Simulation summary

formula	space group	theory	remark	result	experimental value
Ru3Se5F2	P2_1/c	r2SCAN+rVV10	-	maximum atomic magnetic moment μ_max 1.78 μB; net magnetization 0.00 T; absolute DOS spin polarization at E_F 0.00 %; energetic preference for ferromagnetism over the lowest-lying alternative ordering -4 meV per magnetic atom	-
Ba3Ni2SeO9	P3m1	r2SCAN+U	-	maximum atomic magnetic moment μ_max 1.63 μB; net magnetization 0.00 T; energetic preference for ferromagnetism over the lowest-lying alternative ordering -7 meV per magnetic atom	-
Y5B	P2_1/c	r²SCAN	the magnetic order is undecided	maximum atomic magnetic moment μ_max 0.41 μB; net magnetization 0.14 T; absolute DOS spin polarization at E_F 12 %; energetic preference for ferromagnetism over the lowest-lying alternative ordering -1 meV per magnetic atom	-
Be4NiO5	Pmn21	r2SCAN+U	-	maximum atomic magnetic moment μ_max 1.66 μB; net magnetization 0.00 T; energetic preference for ferromagnetism over the lowest-lying alternative ordering -92 meV per magnetic atom	-
eta-Mn3N2	I4/mmm	r²SCAN	-	maximum atomic magnetic moment μ_max 3.39 μB; net magnetization 0.00 T; absolute DOS spin polarization at E_F 0.00 %; energetic preference for ferromagnetism over the lowest-lying alternative ordering -263 meV per magnetic atom	ordered moment = 3.4 μB (for Mn, 11 K, neutron powder diffraction)
ThTc2O6	Pnma	r²SCAN	-	maximum atomic magnetic moment μ_max 1.49 μB; net magnetization 0.00 T; energetic preference for ferromagnetism over the lowest-lying alternative ordering -131 meV per magnetic atom	-
NbV7Te8	C2/m	r2SCAN+rVV10	-	maximum atomic magnetic moment μ_max 2.55 μB; net magnetization 0.00 T	-
Ga2V2S5	P-3m1	r²SCAN	-	maximum atomic magnetic moment μ_max 2.30 μB; net magnetization 0.00 T; energetic preference for ferromagnetism over the lowest-lying alternative ordering -128 meV per magnetic atom	-